First-principles data

Within revPBE, trigonal Mo$_{3}$W$_{4}$N$_{7}$ (space group P3m1, no. 156) is found to have a density of states N(E) averaged over approximately E$_{F}$ ± 0.4 eV of 0.548 states/eV per atom. Within PET-OMAD-S (machine-learned potential), hexagonal Ag$_{6}$CS (space group P$\bar{6}$m2, no. 187) is found to have a wavenumber of the lowest-lying optical phonon at the Brillouin zone centre (negative if imaginary) of -215.2 1/cm. Within MACE-MPA-0 (machine-learned potential), rhombohedral Ta$_{2}$LiNaO$_{6}$ (space group R3, no. 146) is found to have an elastic stiffness coefficient c$_{44}$ of 65.38 GPa, a ν (Hill average) of 0.222, a longitudinal sound speed in the polycrystalline material of 5.347 km s⁻¹, a polycrystalline shear wave velocity of 3.197 km s⁻¹ and a Debye temperature Θ$_{D}$ from the average sound velocity of 463.8 K. Within SevenNet-0 (machine-learned potential), Pt4GeSi3 (space group Pm) is found to have a wavenumber of the lowest-lying optical phonon at the Brillouin zone centre (negative if imaginary) of -28.40 1/cm. Within PBE, trigonal NiMnPI (space group P3m1, no. 156) is found to have a formation energy per atom of -0.08 eV atom⁻¹. cubic Ni$_{3}$CoSi$_{8}$ (space group Pm$\bar{3}$m, no. 221) was studied in PBEsol, where its volume per atom equals 12.9 Å^3/atom. Within r2SCAN, cubic cupric oxide (space group F$\bar{4}$3m, no. 216) is found to have a length of lattice vector a of 4.469 Å, a ρ of 5.918 g/cc and an average nearest-neighbor distance ⟨d$_{NN}$⟩ of 1.935 Å. Experiment gives CuO (C2/c) a density of 6.4 g/cm³ (293 to 298 K). Within MACE-MPA-0+D3(BJ) (machine-learned potential), Pb2SnTiO6 (space group P4mm) is found to have a volume per atom of 13.4 Å^3/atom. Within PBE, L12 Pt3In (space group Pm-3m) is found to have an electronic DOS g(E$_{F}$) of 0.844 states/eV per atom and an average electron speed at the Fermi level of 3.754 10⁵ m/s. Within MS2, beta′-CdAg is found to have a density of states N(E) averaged over approximately E$_{F}$ ± 0.2 eV of 0.246 states/eV per atom and an average electron speed at the Fermi level of 15.50 10⁵ m/s. tetragonal GaAuGeSe$_{4}$ (space group I$\bar{4}$, no. 82) (+4.5% [001]/[100] shear strain) was studied in PBE, where its computed band gap equals 0.51 eV. cubic Rh$_{3}$LaB (space group Pm$\bar{3}$m, no. 221) (+2.25% axial strain in the [001] direction) was studied in WC, where its volume per atom equals 15.5 Å^3/atom. Experimentally, unstrained Rh3LaB (Pm-3m) has a volume of 15.27 Å³/atom (diffraction).